Computed values

Task: estimate the PET-OMAD-S (machine-learned potential) result for B2 TiRu.
Answer: polycrystalline shear modulus in the Voigt-Reuss-Hill approximation 103.1 GPa, E_Hill 265.0 GPa, elastic stiffness constant C11 396.4 GPa, elastic stiffness constant C12 110.9 GPa, elastic stiffness constant C44 82.69 GPa and VRH Poisson's ratio 0.286

Task: estimate the PET-OMat-S (machine-learned potential) result for PtVGeSi [Pm].
Answer: polycrystalline shear modulus in the Voigt-Reuss-Hill approximation 63.85 GPa and E_Hill 167.2 GPa

Task: estimate the GFN1-xTB (tight binding) result for In5P3As2 [I-4m2, #119].
Answer: polycrystalline shear modulus in the Voigt-Reuss-Hill approximation 19.58 GPa, E_Hill 53.11 GPa, elastic stiffness constant C11 93.18 GPa, elastic stiffness constant C12 39.47 GPa, elastic stiffness constant C13 52.24 GPa and elastic stiffness constant C33 79.98 GPa

Experimentally, CuCl (F-43m) has a shear modulus of 8.9 GPa, a Young's modulus of 24.8 GPa, a Poisson's ratio of 0.396 (zincblende, Hill average from single-crystal stiffnesses, ultrasonic pulse) and a longitudinal speed of sound of 3.512 km/s (zincblende, Hill average from single-crystal stiffnesses, ultrasonic pulse).
Q: What does PBEsol+D3(BJ) give for zinc-blende CuCl [F-43m] (started as R3m)?
A: The polycrystalline shear modulus in the Voigt-Reuss-Hill approximation is 5.15 GPa, the E_Hill is 15.07 GPa, the total energy per atom referenced to the wurtzite (B4) structure is 0.20 meV atom⁻¹, the VRH Poisson's ratio is 0.463 and the v_L (polycrystal) is 4.068 km s⁻¹.

In experiments on PbCsBr3 (Pm-3m), the C44 is 2.45 GPa (at 420 K, by inelastic neutron scattering, on a single crystal). In experiments on PbCsBr3 (Pnma), the Young's modulus is 15.8 GPa.
Q: What does PBE give for cubic perovskite PbCsBr3?
A: The polycrystalline shear modulus in the Voigt-Reuss-Hill approximation is 8.01 GPa, the E_Hill is 21.03 GPa, the elastic stiffness constant C11 is 43.05 GPa, the elastic stiffness constant C12 is 6.55 GPa and the elastic stiffness constant C44 is 4.27 GPa.

Task: estimate the PET-OMat-S (machine-learned potential) result for NiLiSSe [P3m1, #156].
Answer: polycrystalline shear modulus in the Voigt-Reuss-Hill approximation 30.87 GPa, E_Hill 79.10 GPa, highest Γ-point phonon frequency of the simulation cell 335.2 cm⁻¹, VRH Poisson's ratio 0.281, v_L (polycrystal) 4.649 km s⁻¹ and v_t (polycrystal) 2.564 km s⁻¹

Q: What does PET-OMat-S (machine-learned potential) give for WSiC2 [P3m1, #156]?
A: The polycrystalline shear modulus in the Voigt-Reuss-Hill approximation is 74.68 GPa, the E_Hill is 201.2 GPa, the elastic stiffness constant C11 is 336.4 GPa, the elastic stiffness constant C12 is 144.2 GPa, the elastic stiffness constant C13 is 141.7 GPa and the elastic stiffness constant C33 is 468.1 GPa.

Task: estimate the MEAM (force field) result for Co7Mn [P4/mmm, #123].
Answer: polycrystalline shear modulus in the Voigt-Reuss-Hill approximation 79.83 GPa, E_Hill 210.3 GPa, elastic stiffness constant C11 270.6 GPa, elastic stiffness constant C12 152.9 GPa, elastic stiffness constant C13 153.8 GPa and elastic stiffness constant C33 265.9 GPa